Calculated properties

Ba<sub>2</sub>MgAs<sub>2</sub>(100) (Cmc2<sub>1</sub>) (9.1 Å thick film) was studied in HSE12s, where its calculated smallest direct gap equals 0.968 eV.

Within HISS, OsBiSe(010) (P2<sub>1</sub>/c) (12.8 Å thick film) is found to have a calculated smallest direct gap of 0.974 eV.

Ba<sub>2</sub>NH (P-3m1) was studied in LDA, where its calculated smallest direct gap equals 1.381 eV.

Cs<sub>2</sub>LiIrBr<sub>6</sub> (P-3m1) was studied in HISS, where its calculated smallest direct gap equals 3.985 eV.

Within HISS, the (010) surface of ZrTi2GeO8 (Cmm2) (9.9 Å film) is found to have a calculated smallest direct gap of 3.403 eV.

Within HSE06+D3, a 2D form of Bi<sub>2</sub>S<sub>2</sub>Te (R-3m) (2-layer slab) is found to have a calculated smallest direct gap of 1.892 eV.

Cd<sub>4</sub>ZnS<sub>5</sub> (R3m) was studied in HISS, where its calculated smallest direct gap equals 2.662 eV.

YTaO4 (Pmn21) was studied in HSE06, where its calculated smallest direct gap equals 4.895 eV. In experiments on YTaO4 (C2/c), the band gap is 5.0 eV (transmittance).

BaAgAlH<sub>6</sub>(110) (F-43m) (10.8 Å thick film) was studied in r2SCAN, where its calculated smallest direct gap equals 1.145 eV.

orthorhombic AgGaS<sub>2</sub> was studied in HSE06, where its calculated smallest direct gap equals 2.370 eV. When AgGaS2 (Pna21) is measured, the band gap is 2.7 eV (nanostructure, 295 K, optical absorption).

Within WC, a 2D form of Hf<sub>2</sub>SnS<sub>4</sub>Se<sub>2</sub> (Cm) (2-layer slab) is found to have a calculated smallest direct gap of 1.216 eV.

The (100) surface of Cs2PbBr4 (C2/m) (12.5 Å film) was studied in HSE06, where its calculated smallest direct gap equals 4.081 eV.

Within HSE06, Na<sub>2</sub>LiPSe<sub>4</sub> (I-4) is found to have a calculated smallest direct gap of 2.423 eV.

Within N12-SX, Ti<sub>3</sub>Pt<sub>2</sub>NiGe<sub>3</sub>(11-20) (P3m1) (4.1 Å thick film) is found to have a calculated smallest direct gap of 0.697 eV.

Within HSE06, Bi<sub>2</sub>O<sub>2</sub>Se(001) (C2/c) (5.7 Å thick film) is found to have a calculated smallest direct gap of 3.200 eV.

Within HISS+SOC, YSO(110) (Cmce) (5.1 Å thick film) is found to have a calculated smallest direct gap of 3.884 eV.

Within HSE03, ZnRe<sub>2</sub>O<sub>8</sub> (P-3m1) is found to have a calculated smallest direct gap of 5.095 eV.

Rb<sub>2</sub>Te<sub>5</sub> (C2/m) was studied in evGW0@r²SCAN, where its calculated smallest direct gap equals 1.624 eV.

Within r²SCAN+D3(BJ), In<sub>4</sub>Se<sub>3</sub>S (Pm) is found to have a calculated smallest direct gap of 0.916 eV.

LuNbO<sub>4</sub> (C2/m) was studied in HSE12, where its calculated smallest direct gap equals 5.959 eV.

LiVSe<sub>2</sub> (R3m) was studied in r²SCAN+rVV10, where its calculated smallest direct gap equals 0.772 eV.

A slab cut parallel to the (11-20) plane of ZnSnSbBi (thickness: approx. 9 Å, indexing: ordered cell, substitution: P for outermost Bi) was studied in HSE06, where its calculated smallest direct gap equals 0.824 eV.

Within OFR2, SnFBr (P2<sub>1</sub>/m) is found to have a calculated smallest direct gap of 2.853 eV.

Within MGGAC, a 2D form of PbI<sub>2</sub> (P3m1) (3-layer slab) is found to have a calculated smallest direct gap of 3.208 eV. In experiments on PbI2 (R-3m), the band gap is 2.98 eV (film, 1 layer, scanning tunnelling spectroscopy).